DFT results

| compound | space group | case | functional | result | experimental value |
|---|---|---|---|---|---|
| ScZnAlSn | Pmmm, no. 47 | - | r2SCAN | interband ε2 at 3 eV 15; interband ε2 at 5 eV 10 | - |
| Li2PaWO6 | P-1 | - | r2SCAN | W-site μ_spin magnitude (incl. SOC) 0.35 μ_B; spin contribution to the total magnetic moment with SOC 0.94 μB per formula unit | - |
| TlNiUTe3 | Cmcm | - | r2SCAN+rVV10 | formation enthalpy -0.60 eV atom⁻¹ | - |
| Ba2AlAmO5 | P2_1, no. 4 | - | r2SCAN | electron effective mass m* 32.00 m_e | - |
| Tl2Mn3O8 | C2/m, no. 12 | - | r2SCAN+U | average atomic basin volume of thallium from Bader analysis 17.3 Å^3; average atomic basin volume of manganese from Bader analysis 7.4 Å^3; average atomic basin volume of oxygen from Bader analysis 12.6 Å^3 | - |
| Y3Mg3Ir2Au | P-62m | - | r2SCAN | theoretical electronic band gap 0.00 eV | - |
| hcp Pd | P63/mmc | - | r2SCAN | Re(ε) at 633 nm -13; imaginary part of the dielectric constant at a wavelength of 633 nm 20 | - |
| HfAu5 | Cmmm, no. 65 | - | r2SCAN | V/N 18.0 Å3/atom | - |
| Ir2GaAl3 | Pmc21 | - | r2SCAN | average atomic basin volume of iridium from Bader analysis 29.2 Å^3; average atomic basin volume of gallium from Bader analysis 13.3 Å^3; average atomic basin volume of aluminum from Bader analysis 5.7 Å^3 | - |
| CoPd4Ag | P4/mmm, no. 123 | - | r2SCAN | plasma energy ħω_p 5.37 eV; Fermi-surface rms average of vF 4.57 ×10⁵ m/s; ρ0 × λ 9.02 ×10⁻¹⁶ Ω m²; minimum unscreened plasma frequency 2.60 eV; max. plasma freq. 6.31 eV; resistivity × MFP along the best axis 6.47 ×10⁻¹⁶ Ω m² | - |
| C6H8Br2Cl4N4Pd | C2/c | - | r2SCAN+rVV10 | V/N 14.8 Å3/atom | volume = 15.63 Å³/atom (295 K, diffraction) |
| NaLi2SbCl8 | P-1, no. 2 | 121Sb nuclear gamma resonance (NGR) spectrum | r2SCAN+rVV10 | Sb IS vs. InSb 4.35 mm/s; quadrupole coupling eQV_zz at the Sb site 1.91 mm/s; EFG Vzz (Sb) -4.36 ×10²¹ V/m²; EFG asymmetry parameter η at the Sb site 0.96 | - |